At the HSE03 level, Na₂CoFeF₆ in No. 12 shows a largest atomic spin magnetic moment of 3.456 μ_B.
According to PBE, Eu3FeO in Pm-3m has a largest atomic spin magnetic moment of 6.520 μ_B.
When LiFeP2O7 (P21) is measured, the ordered moment is 4.6 μB (for Fe, at 1.5 K). According to HSE06, LiFeP₂O₇ in No. 4 (FM state) has a largest atomic spin magnetic moment of 4.306 μ_B.
At the PBE level, LaFe5Ga in Pnma shows a largest atomic spin magnetic moment of 2.360 μ_B.
According to PBE, CrTiCN in No. 160 ((0001) in-plane biaxial strain of -3%) (remark: doubtful) has a largest atomic spin magnetic moment of 0.886 μ_B.
At the HSE06 level, YGdV₂O₆ in No. 123 (at the lattice parameters of LaGdV₂O₆) shows a largest atomic spin magnetic moment of 7.024 μ_B.
Measurements on Mn2V2O7 (alpha, triclinic, P-1) find an ordered moment of 5.19 μB (single crystal, for Mn, 4 K, single-crystal neutron diffraction refinement). According to PBE+U, β-Mn2V2O7 in C2/m has a largest atomic spin magnetic moment of 4.645 μ_B.
At the HSE03 level, LaFeSe₃ in No. 221 shows a largest atomic spin magnetic moment of 3.761 μ_B.